DFT results

r²SCAN run on La₂FeHgO₆ (R3̄), R3̄ site ordering, fraction of unlike pairs = 57% finished: lattice parameter a = 5.891 angstrom, unit cell dimension c = 13.35 angstrom, ρ = 7.826 g/cc, average nearest-neighbor distance ⟨dNN⟩ = 2.040 angstrom
GGA-PBEsol run on HfFe2 (Fd-3m), spins parallel finished: lattice parameter a = 6.873 angstrom, ρ = 11.88 g/cc, average nearest-neighbor distance ⟨dNN⟩ = 2.570 angstrom [experiment: HfFe2 (C15, Fd-3m): a = 7.028 Å (298 K)]
HSE06 run on CsKSeF₆ (P312) finished: lattice parameter a = 6.355 angstrom, ρ = 2.941 g/cc, average nearest-neighbor distance ⟨dNN⟩ = 2.142 angstrom
r²SCAN run on SnCd₄Se₄Te (R3m), +1.6% (0001) biaxial strain finished: lattice parameter a = 4.184 angstrom, unit cell dimension c = 49.76 angstrom, ρ = 6.680 g/cc, average nearest-neighbor distance ⟨dNN⟩ = 2.899 angstrom, smallest first-neighbour distance of selenium = 2.847 angstrom, longest Se–X distance (X = first-shell neighbor) = 2.981 angstrom
r²SCAN run on Sb₂RuFeO₆ (Cm) finished: lattice parameter a = 5.805 angstrom, unit-cell edge length b = 5.684 angstrom, unit cell dimension c = 8.105 angstrom, ρ = 6.168 g/cc, average nearest-neighbor distance ⟨dNN⟩ = 1.986 angstrom, β (conventional cell) = 91.78 °
r²SCAN run on Ni6Pd2Sn3Sb (Pmm2), +0.5% uniaxial strain along [001] finished: lattice parameter a = 4.328 angstrom, unit-cell edge length b = 5.062 angstrom, unit cell dimension c = 8.814 angstrom, ρ = 8.969 g/cc, average nearest-neighbor distance ⟨dNN⟩ = 2.553 angstrom, smallest first-neighbour distance of antimony = 2.613 angstrom
HSE06 run on PbCd₂S₃ (P3m1) finished: lattice parameter a = 4.209 angstrom, unit cell dimension c = 11.16 angstrom, ρ = 5.122 g/cc, average nearest-neighbor distance ⟨dNN⟩ = 2.597 angstrom
r²SCAN+rVV10 run on Si₇C₅Ge₂ (R3m), at 2 GPa finished: lattice parameter a = 3.013 angstrom, unit cell dimension c = 68.88 angstrom, ρ = 3.696 g/cc, average nearest-neighbor distance ⟨dNN⟩ = 1.949 angstrom, smallest first-neighbour distance of carbon = 1.849 angstrom, longest C–X distance (X = first-shell neighbor) = 1.902 angstrom
r²SCAN run on RuWO5 (Amm2), -0.75% biaxial strain in the (100) plane finished: lattice parameter a = 3.740 angstrom, unit-cell edge length b = 3.890 angstrom, unit cell dimension c = 12.26 angstrom, ρ = 6.793 g/cc, average nearest-neighbor distance ⟨dNN⟩ = 1.876 angstrom, smallest first-neighbour distance of ruthenium = 1.870 angstrom
HSE06 run on ScBi₂SeS₃Cl (Cm), -0.75% (001) biaxial strain (remark: doubtful: a label or description may not fit the structure that was computed) finished: lattice parameter a = 12.56 angstrom, unit cell dimension c = 9.643 angstrom, ρ = 5.576 g/cc, average nearest-neighbor distance ⟨dNN⟩ = 2.684 angstrom, smallest first-neighbour distance of chlorine = 3.131 angstrom, longest Cl–X distance (X = first-shell neighbor) = 4.087 angstrom
r²SCAN run on TiRh (P4/mmm) finished: lattice parameter a = 2.950 angstrom, unit cell dimension c = 3.393 angstrom, ρ = 8.479 g/cc, average nearest-neighbor distance ⟨dNN⟩ = 2.689 angstrom, smallest first-neighbour distance of titanium = 2.689 angstrom, longest Ti–X distance (X = first-shell neighbor) = 2.950 angstrom [experiment: a = 4.173 Å (CuAu type); TiRh (phase not stated): density 8.31 g/cm³]
HSE06+D3 run on Sr₂CaBr₆ (C2/m), uniaxial [001] strain of -1.5% finished: lattice parameter a = 17.54 angstrom, unit-cell edge length b = 4.557 angstrom, unit cell dimension c = 7.736 angstrom, ρ = 3.733 g/cc, average nearest-neighbor distance ⟨dNN⟩ = 2.970 angstrom, smallest first-neighbour distance of calcium = 2.924 angstrom
r²SCAN run on Ti₂NiZn₅ (I4/mmm), +1% (110) biaxial strain finished: lattice parameter a = 3.867 angstrom, unit cell dimension c = 14.94 angstrom, ρ = 7.158 g/cc, average nearest-neighbor distance ⟨dNN⟩ = 2.619 angstrom, smallest first-neighbour distance of zinc = 2.588 angstrom, longest Zn–X distance (X = first-shell neighbor) = 2.870 angstrom
r²SCAN+D3(BJ) run on Hf₂NbSnS₈ (P2/m) finished: lattice parameter a = 5.863 angstrom, unit-cell edge length b = 3.560 angstrom, unit cell dimension c = 12.52 angstrom, ρ = 5.241 g/cc, average nearest-neighbor distance ⟨dNN⟩ = 2.508 angstrom, β (conventional cell) = 90.08 °
r²SCAN run on Y3SiN (Cmcm), +1% biaxial strain in the (001) plane finished: lattice parameter a = 3.754 angstrom, unit-cell edge length b = 12.31 angstrom, unit cell dimension c = 9.215 angstrom, ρ = 4.816 g/cc, average nearest-neighbor distance ⟨dNN⟩ = 2.554 angstrom, smallest first-neighbour distance of yttrium = 2.417 angstrom
HSE06+D3 run on CrO₂Cl₂ (P2₁) finished: lattice parameter a = 6.528 angstrom, unit-cell edge length b = 5.054 angstrom, unit cell dimension c = 7.292 angstrom, ρ = 2.228 g/cc, average nearest-neighbor distance ⟨dNN⟩ = 1.768 angstrom, β (conventional cell) = 106.3 °
HSE06 run on lithium orthotantalate (Li₃TaO₄) (Pmn2₁), at 7.5 GPa finished: lattice parameter a = 6.768 angstrom, unit-cell edge length b = 5.765 angstrom, unit cell dimension c = 4.016 angstrom, ρ = 5.632 g/cc, average nearest-neighbor distance ⟨dNN⟩ = 1.896 angstrom, smallest first-neighbour distance of tantalum = 1.856 angstrom
GGA-PBEsol run on Nb₂VN₃ (I4/mmm) finished: lattice parameter a = 3.046 angstrom, unit cell dimension c = 12.84 angstrom, ρ = 7.771 g/cc, average nearest-neighbor distance ⟨dNN⟩ = 2.087 angstrom
r²SCAN+rVV10 run on Ga₅N₄Sb (R3m), +0.5% (0001) biaxial strain finished: lattice parameter a = 3.185 angstrom, unit cell dimension c = 49.75 angstrom, ρ = 5.999 g/cc, average nearest-neighbor distance ⟨dNN⟩ = 2.027 angstrom, smallest first-neighbour distance of antimony = 2.699 angstrom, longest Sb–X distance (X = first-shell neighbor) = 2.699 angstrom
r²SCAN run on Sr₃Rh₇Cu₂ (R3̄m), at 10 GPa finished: lattice parameter a = 5.258 angstrom, unit cell dimension c = 24.98 angstrom, ρ = 9.248 g/cc, average nearest-neighbor distance ⟨dNN⟩ = 2.653 angstrom, smallest first-neighbour distance of rhodium = 2.511 angstrom, longest Rh–X distance (X = first-shell neighbor) = 2.649 angstrom
r²SCAN run on InAlN2 (C2/m) finished: lattice parameter a = 10.24 angstrom, unit-cell edge length b = 3.080 angstrom, unit cell dimension c = 5.445 angstrom, ρ = 6.670 g/cc, average nearest-neighbor distance ⟨dNN⟩ = 2.127 angstrom, β (conventional cell) = 100.0 °
r²SCAN run on ZrNbGa (I4/mmm), uniaxial [110] strain of +1% finished: lattice parameter a = 3.872 angstrom, unit cell dimension c = 15.19 angstrom, ρ = 7.404 g/cc, average nearest-neighbor distance ⟨dNN⟩ = 2.775 angstrom, smallest first-neighbour distance of niobium = 2.723 angstrom, longest Nb–X distance (X = first-shell neighbor) = 2.814 angstrom
r²SCAN run on silver zinc tin sulfide (Ag₂ZnSnS₄) (Ama2) finished: lattice parameter a = 8.108 angstrom, unit-cell edge length b = 8.217 angstrom, unit cell dimension c = 11.03 angstrom, ρ = 4.775 g/cc, average nearest-neighbor distance ⟨dNN⟩ = 2.398 angstrom [experiment: Ag2ZnSnS4 (pirquitasite, I-4): density 4.822 g/cm³ (X-ray density, natural mineral)]
HSE06 run on chalcopyrite zinc tin arsenide (I4̄2d), -1.5% (001) biaxial strain finished: lattice parameter a = 5.791 angstrom, unit cell dimension c = 11.95 angstrom, ρ = 5.534 g/cc, average nearest-neighbor distance ⟨dNN⟩ = 2.502 angstrom, smallest first-neighbour distance of arsenic = 2.467 angstrom, longest As–X distance (X = first-shell neighbor) = 2.606 angstrom [experiment: unstrained ZnSnAs2 (I-42d): density 5.53 g/cm³ (298 K, pycnometry); unstrained ZnSnAs2 (chalcopyrite, I-42d): a = 5.851, c = 11.704 Å (298 K)]
HSE06+D3 run on C₈H₁₆N₂O₈S₂ (P1̄), uniaxial [001] strain of -1.5% finished: lattice parameter a = 5.263 angstrom, unit-cell edge length b = 6.559 angstrom, unit cell dimension c = 10.27 angstrom, ρ = 1.703 g/cc, average nearest-neighbor distance ⟨dNN⟩ = 1.142 angstrom, smallest first-neighbour distance of sulfur = 1.338 angstrom [experiment: C8H16N2O8S2 (P-1): a = 5.275, b = 6.651, c = 10.44 Å (single crystal, 295 K, single-crystal X-ray diffraction, on the paper's own axes)]
GGA-PBEsol run on ZrMnGe (I4/mmm) finished: lattice parameter a = 3.751 angstrom, unit cell dimension c = 13.55 angstrom, ρ = 7.623 g/cc, average nearest-neighbor distance ⟨dNN⟩ = 2.568 angstrom, smallest first-neighbour distance of zirconium = 2.729 angstrom, longest Zr–X distance (X = first-shell neighbor) = 2.949 angstrom
r²SCAN run on zinc sulfide (ZnS) (P6₃mc), uniaxial [112̄0] strain of -1.2% finished: lattice parameter a = 3.811 angstrom, unit cell dimension c = 43.64 angstrom, ρ = 4.162 g/cc, average nearest-neighbor distance ⟨dNN⟩ = 2.325 angstrom, smallest first-neighbour distance of sulfur = 2.325 angstrom, longest S–X distance (X = first-shell neighbor) = 2.336 angstrom [experiment: unstrained ZnS (phase not stated): density 4.09 g/cm³ (Irtran 2)]
HSE06+D3 run on Sn₃Zr₂SSe₉ (P3m1) finished: lattice parameter a = 3.781 angstrom, unit cell dimension c = 31.50 angstrom, ρ = 5.457 g/cc, average nearest-neighbor distance ⟨dNN⟩ = 2.675 angstrom, smallest first-neighbour distance of zirconium = 2.684 angstrom, longest Zr–X distance (X = first-shell neighbor) = 2.686 angstrom
GGA-PBEsol run on Hf₅Os₄Co (P4/mmm), -3% (001) biaxial strain finished: lattice parameter a = 3.121 angstrom, unit cell dimension c = 16.44 angstrom, ρ = 17.75 g/cc, average nearest-neighbor distance ⟨dNN⟩ = 2.746 angstrom, smallest first-neighbour distance of cobalt = 2.717 angstrom, longest Co–X distance (X = first-shell neighbor) = 2.717 angstrom
r²SCAN run on Fe₅Co₂Ni (I4/mmm), -2% (001) biaxial strain finished: lattice parameter a = 5.570 angstrom, unit cell dimension c = 5.820 angstrom, ρ = 8.383 g/cc, average nearest-neighbor distance ⟨dNN⟩ = 2.448 angstrom, smallest first-neighbour distance of nickel = 2.448 angstrom, longest Ni–X distance (X = first-shell neighbor) = 2.448 angstrom
GGA-PBEsol run on MnPt₄CoNi₃ (Imm2) finished: lattice parameter a = 3.663 angstrom, unit-cell edge length b = 7.972 angstrom, unit cell dimension c = 7.939 angstrom, ρ = 15.33 g/cc, average nearest-neighbor distance ⟨dNN⟩ = 2.557 angstrom, smallest first-neighbour distance of nickel = 2.469 angstrom
r²SCAN run on SrMoPO₂ (P4/mmm), at 16 GPa finished: lattice parameter a = 3.932 angstrom, unit cell dimension c = 4.629 angstrom, ρ = 5.719 g/cc, average nearest-neighbor distance ⟨dNN⟩ = 2.199 angstrom, smallest first-neighbour distance of strontium = 2.781 angstrom, longest Sr–X distance (X = first-shell neighbor) = 3.037 angstrom